B4C (Cm) / HSE06+D3 (remark: in the model cell's axes, which needn't be the real crystal's) / elastic constant C11: 537 GPa / elastic constant C12: 107 GPa / elastic constant C13: 96.9 GPa / elastic constant C33: 601 GPa / elastic constant C44: 218 GPa / elastic constant C66: 205 GPa
malayaite (CaO5SiSn) / BEEF-vdW / average volume per atom: 12.7 A^3/atom [measured: volume 12.17 Å³/atom (diffraction)]
CdI2-type Cl2V / r2SCAN+U+rVV10 / V spin moment: 2.47 μ_B
B4Be4Na2O11 (P1, no. 1) / optB88-vdW / average volume per atom: 9.7 A^3/atom
Cs2Se8Sn3Zn (P2_12_12_1, no. 19), using the r2SCAN-rVV10 relaxed structure / HSE06 with spin-orbit coupling / calculated Eg (direct): 1.93 eV [measured: band gap 2.12 eV (orthorhombic)]
c-AsB / r2SCAN+D3 / a-axis length: 4.764 Å [measured: a = 4.777 Å (cubic, 298 K)]
rutile ZnF2 (P42/mnm) / rev-vdW-DF2 (remark: without LO-TO splitting) / highest Γ-point phonon frequency: 497 1/cm [measured: highest zone-centre phonon 522 cm⁻¹ (rutile, single crystal, B2g mode)]
Br5RbSn2 (I4/mcm, no. 140), using the r2SCAN-rVV10 relaxed structure / an optimally tuned hybrid with spin-orbit coupling / calculated Eg (direct): 3.97 eV [measured: optical gap 3.08 eV (powder, 295 K, diffuse reflectance)]